DFT results

[CHGNet 0.3.0 (machine-learned potential)] MgCdW₂O₈ in P2 (remark: without LO-TO splitting): maximum zone-center phonon frequency (no LO-TO splitting) = 839 1/cm
[LDA] ordered SnS₁.₅Se₀.₅ in P3m1 (remark: doubtful: it includes the strain energy of another functional's geometry): E_form = -0.46 eV/atom
[PBE] Ni₄MnAg₃ in I4/mmm: net spin moment = 0.66 μB per atom
[MACE-MPA-0 (machine-learned potential)] Gd₂SSe₂ in P6̄m2: shear modulus (VRH average) = 24.09 GPa, E_Hill = 63.83 GPa, elastic stiffness c11 = 103.1 GPa, elastic stiffness c12 = 66.95 GPa, elastic stiffness c13 = 11.22 GPa, elastic stiffness c33 = 161.1 GPa
[PBEsol] ZrVN2 in P4/mmm, +1.5% uniaxial strain along [110]: average volume per atom = 10.5 Å^3/atom
[SevenNet-l3i5 (machine-learned potential)] NbS₂, two-dimensional crystal: frequency of the lowest Γ-point optical mode (negative values denote imaginary frequencies) = 216.4 1/cm
[rev-vdW-DF2] TiNbN₂ in P4/mmm, +0.5% uniaxial strain along [001]: average volume per atom = 10.3 Å^3/atom
[PBEsol] Pt8GeSi7 in Pm, -2% uniaxial strain along [001]: longest Ge bond length in the first coordination shell = 2.886 Å, mean transverse normal strain = 0.666 %
[revTPSS] KScHf2O6 in Amm2: hole effective mass mh* harmonically averaged over directions = 1.750 m0
[LDA] CdCuO2 in R3m: E_form = -0.83 eV/atom
[rev-vdW-DF2] TiSnSe₄ in P2/m: N(E) within ~0.2 eV of EF = 0.317 states/eV per atom
[HSE03] Rb2TeCl3Br3 in R3m, on the lattice of K2TeCl3Br3: theoretical Eg^dir = 2.993 eV
[GFN1-xTB (tight binding)] In₂Al₃P₂As₃ in R3m, at 4 GPa: average volume per atom = 22.2 Å^3/atom
[GW (G0W0@PBE)] w-BAs: theoretical Eg^dir = 2.760 eV [experimental value: BAs (F-43m): smallest direct gap 4.12 eV (298 K, ellipsometry)]
[PBE+U] Hg₃FeO₃F₃ in P1: average volume per atom = 15.1 Å^3/atom
[r2SCAN] VTaC₂ in P6̄, -1.2% biaxial strain in the (11-20) plane (remark: doubtful: the average over energy may be far from the value at the Fermi level itself, and can even change the other way): N(E) within ~0.4 eV of EF = 0.467 states/eV per atom
[LDA] TiVO4 in P21/c, +1% biaxial strain in the (001) plane: net spin moment = 0.16 μB per atom
[LDA] YScAl₂N₄ in R3̄m: average volume per atom = 10.2 Å^3/atom
[PBEsol] ScPb₂BiO₆ in Amm2: frequency of the lowest Γ-point optical mode (negative values denote imaginary frequencies) = -59.76 1/cm
[r²SCAN+D3(BJ)+SOC] SnZrNb2S8 in P3m1 (remark: doubtful: it includes the strain energy of another functional's geometry): E_form = -1.20 eV/atom
[SevenNet-l3i5 (machine-learned potential)] Mg₄Zr₂SiGeN₈ in P1: compression modulus = 139 GPa
[SCAN] rock-salt SnTe in Fm-3m: compression modulus = 43 GPa [experimental value: bulk modulus 44.7 GPa (cubic, single crystal, 150 K, from single-crystal elastic constants)]
[PBEsol] Ta₄CN₃ in R3̄m, at 2.5 GPa: lattice constant a = 3.105 Å, cell length c = 30.42 Å, mass per unit volume = 15.26 g/cm3, mean nearest-neighbour distance = 2.174 Å, smallest first-neighbour distance of nitrogen = 2.165 Å, longest N bond length in the first coordination shell = 2.252 Å
[PBEsol] Mn₂IrNi in C2/m: mass per unit volume = 12.61 g/cm3, mean nearest-neighbour distance = 2.515 Å, lattice constant a = 8.434 Å, unit-cell edge length b = 2.631 Å, cell length c = 4.358 Å, angle between the a and c axes of the conventional cell = 100.7 degrees
[PW91] ZrHfO4 in P-4m2, at 12 GPa: average electron effective mass = 0.81 m0
[HSE06@PBE] InGaPAs in R3m, +1.5% uniaxial strain along [11-20]: theoretical band gap = 0.59 eV
[PET-OMat-S (machine-learned potential)] Cs2Pb2Br5I in Cmmm, -0.8% biaxial strain in the (010) plane: average volume per atom = 44.3 Å^3/atom
[PBEsol] zinc-blende GaP in F-43m, +2% biaxial strain in the (110) plane: hole effective mass mh* harmonically averaged over directions = 0.199 m0, E_strained − E_unstrained = 8.707 meV atom⁻¹, average in-plane normal stress (+ tensile, − compressive) = 3.530 GPa [experimental value: unstrained GaP (cubic, F-43m): hole mass 0.6 m_e]
[PBE] wurtzite CdTe in P6₃mc: lattice constant a = 4.682 Å, cell length c = 7.677 Å, mass per unit volume = 5.469 g/cm3, mean nearest-neighbour distance = 2.870 Å [experimental value: a = 4.57, c = 7.47 Å, density 5.9 g/cm³ (wurtzite, 300 K)]
[LAK] cubic SrZrO3 in Pm-3m: average volume per atom = 14.6 Å^3/atom [experimental value: SrZrO3 (Pnma): volume 13.79 Å³/atom (diffraction)]
[LDA] MgScGaSnN₄ in Pm: E_form = -0.95 eV/atom
[HSE06@PBE] SnGe₂STe₂ in Cm, +2% uniaxial strain along [010]: theoretical Eg^dir = 0.946 eV